CrSBr (Pmmn): theory against experiment

Net moment: calculated: PW91+U 1 μB/atom; SCAN 1 μB/atom; LDA+U 1 μB/atom; HSE03 1 μB/atom; WC 1 μB/atom; HSEsol 1 μB/atom; vdW-DF-cx 1 μB/atom; LDA 1 μB/atom; r2SCAN+rVV10 1 μB/atom; HSE06 1 μB/atom; rVV10+SOC 1 μB/atom; PBEsol 1 μB/atom; r²SCAN 1 μB/atom; PBE 1 μB/atom | expt.: 0.9167 μB (saturation moment per atom, orthorhombic layered van der Waals, single crystal, in a saturating field, magnetization)
Magnon bandwidth: calculated: r2SCAN+rVV10 fit to orders 81 meV; r2SCAN+rVV10 81 meV | expt.: 45 meV (highest magnon energy, roughly, by inelastic neutron scattering, on single crystals)
Density: calculated: rev-vdW-DF2 4.116 g/cm³; PBE 3.52 g/cm³; rVV10 4.029 g/cm³; r²SCAN 3.86 g/cm³; r2SCAN+rVV10 4.09 g/cm³ | expt.: 4.099 g/cm³ (single crystal, 294 K, X-ray density, single-crystal X-ray diffraction)
Band gap: calculated: vdW-DF-C09 0.16 eV; LDA 0.00 eV; r2SCANh 1.73 eV; SCAN 1.30 eV; r²SCAN 0.94 eV; PBEsol 0.20 eV; r2SCAN+rVV10 0.90 eV; HISS 2.27 eV; HSE06 1.76 eV; B3LYP 2.10 eV; MS2 1.40 eV; PBE 0.34 eV; rev-vdW-DF2 0.26 eV; GW (G₀W₀@HSE06) 2.77 eV | expt.: 1.37 eV (optical gap, 20 K, exciton resonance from polarised reflectance); 1.54 eV (FeOCl-type layered, scanning tunnelling spectroscopy); 1.5 eV (FeOCl type, electronic gap, approximate); 1.34 eV (optical gap, 295 K, exciton resonance from polarised reflectance)